First-principles data

## Ca1 In1 Pd2 (space group P6₃/mmc), (101̄6) slab
DFT (r2SCAN) results
surface energy: 1.0 J/m2

## TiVN (space group P4/nmm)
r2SCAN, quasi-harmonic to first order results
mean linear thermal expansion at 300 K by r2SCAN: 5.9 10⁻⁶/K
mean linear thermal expansion from 300 to 1000 K by r2SCAN: 7.2 10⁻⁶/K
mean Grüneisen parameter at 300 K by r2SCAN: 1.42
thermal pressure coefficient at 300 K by r2SCAN: 4.19 MPa/K
thermal expansion along a at 300 K by r2SCAN: 4.7 10⁻⁶/K
thermal expansion along b at 300 K by r2SCAN: 4.7 10⁻⁶/K

## Ag1 Cu2 Y6 (space group Immm)
DFT (r2SCAN) results
magnetic moment: 0.0 μB/atom

## Ca2 In1 Pd2 (space group C2/c)
r2SCAN+rVV10 results
magnetic moment: 0.0 μB/atom

## As1 O32 V8 Y7 (space group I4̄), (001) slab
DFT (r2SCAN) results
surface energy: 0.6 J/m2

## Nb3 Si1 Te6 (space group Pnma)
r2SCAN+D4 results
remark: the magnetic order is undecided
magnetic moment: 0.0 μB/atom

## ordered Ni₅Sn₀.₅Ge₀.₅O₁₀B₂ (space group P2₁/m)
r2SCAN+U results
bulk modulus: 186 GPa

## Li2Ga7 (space group Cm)
r2SCAN+rVV10 results
magnetic moment: 0.0 μB/atom

## BiMg2VO6 (space group Cmcm), gap: HSE06, wavelength: 589, thickness: 500
r2SCAN with independent particles and HSE06's gap, at long wavelengths results
long-wave refractive index by independent particles: 2.00
long-wave birefringence by independent particles: 0.053

## Br2 O8 Pr2 Ti3 (space group Pbcn)
DFT (r2SCAN) results
density: 5.18 g/cm³
energy above competing phases: 15 meV/atom

## Ba3 Fe2 O6 (space group P2₁/c)
hybrid DFT (HSE06) results
computed least direct gap: 3.52 eV

## Be2Si2AsP3 (space group C2), interstitial Al
the study of a defect (r2SCAN, against HSE06's band edges) results
defect's formation energy in mid-gap, under the growth that favours it: 4.03 eV
interstitial's formation energy in mid-gap, from its element: 3.37 eV

## Sc2 Se1 Si1 (space group I4₁/amd)
DFT (r2SCAN) results
density: 3.98 g/cm³
energy above competing phases: 52 meV/atom
cohesive energy: 5.14 eV/atom
states at Fermi level: 0.15 per eV per atom

## Tl5Hg2I4Br5 (space group I4/mcm)
r2SCAN+rVV10 results
volume: 34 Å³/atom
lab value: volume = 34.62 Å³/atom (293 K, diffraction)

## wurtzite-derived Zn₂PN₃
DFT (r2SCAN) results
density: 5.39 g/cm³
energy above competing phases: -202 meV/atom
cohesive energy: 3.98 eV/atom

## ZnIn2GeN4 (space group I-42m)
a fit to the RPA's screening (on r2SCAN's bands) results
inverse range of the screening: 1.36 Å⁻¹